First-principles data

When Ta10VCr (space group C2/m) is calculated with HSE06, the density of states N(E) averaged over approximately E_F ± 0.4 eV is 0.946 states/eV per atom.
When Mg3Sc4Hf (space group P4/mmm) is calculated with r2SCAN, the unit-cell parameter a is 3.261 angstrom, the cell parameter along the c axis is 17.61 angstrom, the density ρ is 3.825 g/cm3 and the mean NN distance is 3.169 angstrom.
We ran PBEsol on Mg2LaPtGa (space group I4mm) and found that its average volume per atom is 21.6 Å³/atom.
When InGaSbN (space group P4/nmm) is calculated with r²SCAN+SOC, the density of states N(E) averaged over approximately E_F ± 0.2 eV is 0.223 states/eV per atom.
When Nb3Ru (space group Pm-3n) is calculated with r2SCAN, the Voigt–Reuss–Hill shear modulus is 76.60 GPa, the Young's modulus (Voigt–Reuss–Hill average) is 205.9 GPa, the elastic stiffness coefficient c11 is 384.3 GPa, the elastic stiffness coefficient c12 is 138.0 GPa, the elastic stiffness coefficient c44 is 55.20 GPa and the highest Γ-point phonon frequency of the simulation cell is 302.5 cm-1.
We ran r2SCAN on Rh3Pt (space group I4/mmm) and found that its unit-cell parameter a is 3.833 angstrom, its cell parameter along the c axis is 7.678 angstrom, its density ρ is 14.83 g/cm3, its mean NN distance is 2.710 angstrom and its minimum Rh–neighbor distance d_min is 2.710 angstrom.
When AlB3N2As2 (space group Cmm2) is calculated with PBEsol, the average volume per atom is 10.6 Å³/atom.
We ran PET-OMAD-S (machine-learned potential) on In2GaSb3 (space group Imm2) (remark: without LO-TO splitting) and found that its maximum zone-center phonon frequency (no LO-TO splitting) is 201 cm-1.
We ran LDA on ordered K0.5Rb0.5HF2 (space group I422) (under 2 GPa pressure) and found that its average volume per atom is 12.6 Å³/atom.
When HfS2 (space group R-3m) (under 0.5 GPa pressure) is calculated with evGW0@PBEsol, the computed minimum direct energy gap is 3.236 eV.
We ran PET-OMAD-S (machine-learned potential) on NaH (space group Fm-3m) and found that its Voigt–Reuss–Hill shear modulus is 18.23 GPa, its Young's modulus (Voigt–Reuss–Hill average) is 42.99 GPa, its elastic stiffness coefficient c11 is 45.46 GPa, its elastic stiffness coefficient c12 is 10.75 GPa, its elastic stiffness coefficient c44 is 18.84 GPa and its highest Γ-point phonon frequency of the simulation cell is 833.9 cm-1.
We ran PBEsol on TiGeO4 (space group I-4m2) (+1.2% biaxial strain in the (001) plane) (remark: doubtful) and found that its electron effective mass m* is 1.02 m0.
When AgIn2NiBiSb (space group C2) (at 2 GPa) is calculated with r2SCAN, the density of states N(E) averaged over approximately E_F ± 0.2 eV is 0.448 states/eV per atom.
When Ga2Al2PSb3 (space group P3m1) is calculated with r2SCAN, the heat of formation is -0.30 eV atom⁻¹.
When Li2CrOCl5 (space group Cm) is calculated with PBEsol, the lowest q = 0 optical phonon frequency ν_opt (minus sign if imaginary) is 31.01 cm-1.
We ran HISS on ordered MoGe0.5Sn0.5 (space group R-3m) and found that its lowest q = 0 optical phonon frequency ν_opt (minus sign if imaginary) is -72.91 cm-1.
We ran rev-vdW-DF2 on AlHfZn4 (space group P6/mmm) (remark: doubtful: it includes the strain energy of another functional's geometry) and found that its heat of formation is -0.16 eV atom⁻¹.
We ran MACE-MPA-0 (machine-learned potential) on Ca2NbO4 (space group I4/mmm) and found that its average volume per atom is 14.0 Å³/atom.
When SnPt2S2TeSe3 (space group Cm) is calculated with rVV10, the bulk elastic modulus is 45 GPa.
We ran r²SCAN+D3(BJ) on SbP3O4F4 (space group P1) (lattice parameters set to AsP3O4F4 values) and found that its lowest q = 0 optical phonon frequency ν_opt (minus sign if imaginary) is 51.80 cm-1.
We ran AM05 on sphalerite-type CdSe and found that its computed VBM–CBM gap is 0.69 eV. Experiment gives it a band gap of 1.7 eV (sphalerite, 300 K, direct).
When Mg2BN2Cl (space group C2/c) is calculated with B3LYP, the average volume per atom is 15.2 Å³/atom. When Mg2BN2Cl (Pbca) is measured, the volume is 14.26 Å³/atom (diffraction).
We ran r2SCAN on MgZr4Ag (space group P4/mmm) (lattice parameters set to MgZr4Cu values) and found that its density of states N(E) averaged over approximately E_F ± 0.2 eV is 0.821 states/eV per atom, its directionally averaged bare plasma frequency is 3.368 eV, its in-plane Drude plasma frequency is 3.481 eV, its intraband plasma energy for polarisation parallel to the c axis is 3.131 eV, its direction-averaged ρλ is 16.95 10⁻¹⁶ Ω m² and its basal-plane resistivity scaling figure of merit (ρ_0λ) is 14.83 10⁻¹⁶ Ω m².
When RbAlSe2 (space group I4/mcm) is calculated with r2SCAN, the electron effective mass m* is 0.24 m0.